Calculated properties

## K<sub>2</sub>CuCrF<sub>6</sub> [Fm-3m, #225]
r²SCAN+rVV10 results
net magnetic moment μ: 0.00 μ_B/atom

## Rb<sub>2</sub>TaAgPo<sub>4</sub> [C2, #5]
r²SCAN+rVV10 results
volume per atom: 39.5 A^3/atom

## TaCo<sub>2</sub>IrH [Pmma, #51]
r²SCAN results
density ρ: 15.30 g/cc
atomisation energy per atom: 5.59 eV/atom
D(E<sub>F</sub>): 0.196 per eV per atom

## Na2CoF4 [Pbam]
r²SCAN+U results
remark: the magnetic order is undecided
highest magnetic moment on any atom: 2.62 μB
magnetization: 0.00 T
energy gain of the FM state over the most stable alternative spin configuration: 0.0 meV per magnetic atom

## CePtSi [Imm2], temperature: 1200
PET-OMat, by classical dynamics results
average coefficient of linear thermal expansion between 300 K and 1200 K from MD simulations using a universal machine-learning potential: 11.7 ppm/K

## ilmenite NaSbO<sub>3</sub>
the RPA on the volume (on PBEsol's orbitals) results
equilibrium volume V<sub>0</sub> within the random phase approximation (RPA): 12.98 A^3/atom
expt.: volume 12.92 Å³/atom (diffraction)

## Ba<sub>2</sub>NBr [R-3m, #166]
HSE06 results
calculated direct band gap: 1.96 eV
density ρ: 5.23 g/cc

## CsCuF<sub>4</sub> [I4/mcm, #140], non-spin-polarized
r²SCAN results
calculated direct band gap: 2.09 eV

## LuIrZnGe [F-43m, #216]
r²SCAN results
formation energy: -0.35 eV/atom

## BaFeON [P3<sub>1</sub>, #144]
r²SCAN+rVV10 results
volume per atom: 16.5 A^3/atom

## rhombohedral LaAlO3 [R-3c]
HSE06 results
optical permittivity ε<sub>opt</sub>: 4.17
lowest zone-centre optical mode frequency: 45 1/cm
highest Γ-point phonon frequency including LO–TO splitting: 770 1/cm
expt.: electronic permittivity 4.51 (perovskite, single crystal, FTIR reflectivity with factorized TO-LO fit)

## PaNiSi [P-6m2, #187]
r²SCAN results
density ρ: 10.00 g/cc
decomposition energy (negative if stable): 5 meV atom⁻¹
atomisation energy per atom: 5.95 eV/atom
D(E<sub>F</sub>): 0.85 per eV per atom